Computed values

Al2B4As3PSb2 (Cm), -1.5% uniaxial strain along [010] by r2SCANh+SOC -> computed smallest direct gap 1.185 eV
orthorhombic Sn2Ge3Se2Te3 (Imm2, no. 44), under uniaxial strain of -1.5% in the [001] direction by HSE06 -> computed smallest direct gap 0.269 eV, energy relative to the unstrained cell 0.601 meV/atom, uniaxial stress, positive in tension -0.462 GPa
orthorhombic TeSeO4 (Ima2, no. 46), (100) biaxial strain, ε∥ = -4.5%, ε⊥ = 0 by HSE06 -> computed smallest direct gap 4.042 eV
tetragonal Ca4PS2Cl (I4/mmm, no. 139) by HSE06 -> computed smallest direct gap 2.412 eV, shear modulus (Hill average) 35.79 GPa, Young's modulus (Hill average) 87.01 GPa, elastic constant C11 122.4 GPa, elastic constant C12 22.20 GPa, elastic constant C13 21.22 GPa
orthorhombic V2Se5 (Pmmn, no. 59) by MVS -> computed smallest direct gap 0.592 eV
AgAuCdSiS4 (I-4) by HSE06 -> computed smallest direct gap 1.759 eV, hole mass (harmonic mean over directions) 0.858 m_e
rhombohedral PbSrPBr (R3m, no. 160), under uniaxial strain of +1% in the [1-100] direction by HSE06 -> computed smallest direct gap 1.970 eV
HfSn3S7Se (R3m), -2.4% biaxial strain in the (0001) plane, other dimensions held by HSE06 -> computed smallest direct gap 1.497 eV, hole mass (harmonic mean over directions) 0.771 m_e, energy relative to the unstrained cell 10.33 meV/atom, mean in-plane stress, positive in tension -2.916 GPa
rhombohedral Al6SbAs5 (R3, no. 146) by r2SCAN+D3(BJ) -> computed smallest direct gap 1.892 eV
monoclinic C12H28NiP2Se4 (P21/c, no. 14) by rVV10 -> computed smallest direct gap 0.871 eV
Na2YAsO4 (P2/m) by HSE06 -> computed smallest direct gap 2.951 eV, hole mass (harmonic mean over directions) 0.967 m_e
monoclinic Ba2La2O5 (P21/c, no. 14), (001) biaxial strain, ε∥ = +1.5%, ε⊥ = 0 by GW (G0W0@PBEsol) -> computed smallest direct gap 5.380 eV
tetragonal In2PbF4 (I4/mmm, no. 139) by GW (G0W0@PBEsol) -> computed smallest direct gap 3.244 eV, median energy of the optical transitions 5.349 eV
Cu2CdSiSe2Te2 (Fmm2), -0.75% biaxial strain in the (100) plane by r2SCAN50 -> computed smallest direct gap 3.541 eV
cubic Ba2ZnMoO6 (Fm-3m, no. 225) by EV93 -> computed smallest direct gap 2.621 eV
BeHg2ZnTe4 (R3m) by evGW0@r2SCAN -> computed smallest direct gap 1.151 eV
tetragonal HfTiO4 (P-421m, no. 113), under biaxial strain of +0.8% in the (001) plane by PBEsol -> computed smallest direct gap 2.448 eV
cubic ScPb2TaO6 by LDA -> computed smallest direct gap 2.519 eV
monoclinic C7H13ClN2O5 (P21/c, no. 14), under +2.4% shear between [001] and [010] by PBE0 -> computed smallest direct gap 6.907 eV
orthorhombic Al2Ga3As5 (Imm2, no. 44) by GW (G0W0@r2SCAN) -> computed smallest direct gap 2.038 eV; vs measured: Al0.40Ga0.60As (alloy, F-43m): band gap 1.92 eV (film, 296 K, band-edge photoluminescence peak energy, composition by AES)
BeCN2 (I-42d), +0.75% biaxial strain in the (001) plane by PBE0 -> computed smallest direct gap 6.714 eV
monoclinic C2H12Ga2N2 (P21/c, no. 14) by HSE06+D3 -> computed smallest direct gap 6.118 eV
rhombohedral ScAsSeTe2 (R-3m, no. 166) by HSE06+D3(BJ) -> computed smallest direct gap 0.908 eV
rhombohedral LiH3N3C3Se3Cl (R3m, no. 160) by PBEsol0 -> computed smallest direct gap 3.066 eV
orthorhombic SnP (Cmc21, no. 36) by HSE06+D3(BJ) -> computed smallest direct gap 1.308 eV
h-BN, under biaxial strain of -4.5% in the (0001) plane by MS2 -> computed smallest direct gap 4.326 eV; vs measured: BN (hexagonal (h-BN), P63/mmc): smallest direct gap 6.45 eV (film, doped, 300 K, photocurrent excitation spectroscopy)
orthorhombic CaN6 (Fddd, no. 70), (100) biaxial strain, ε∥ = -3.6%, ε⊥ = 0 by PBEsol -> computed smallest direct gap 3.310 eV
tetragonal Sr5Bi2OTe (P4/mmm, no. 123), at 3 GPa by DD-PBE0 -> computed smallest direct gap 1.091 eV
trigonal W2MoSe4Te2 (P3m1, no. 156) by HSE06+D3 -> computed smallest direct gap 1.404 eV, hole mass (harmonic mean over directions) 0.709 m_e
monoclinic Tl5Br4I (C2/m, no. 12), (001) biaxial strain, ε∥ = +3%, ε⊥ = 0 by r2SCAN -> computed smallest direct gap 2.663 eV
tetragonal Cs2InCl5 (P4/mmm, no. 123) by r2SCAN -> computed smallest direct gap 3.516 eV
monoclinic C11H7N (P21, no. 4) by HSE06+D3 -> computed smallest direct gap 3.596 eV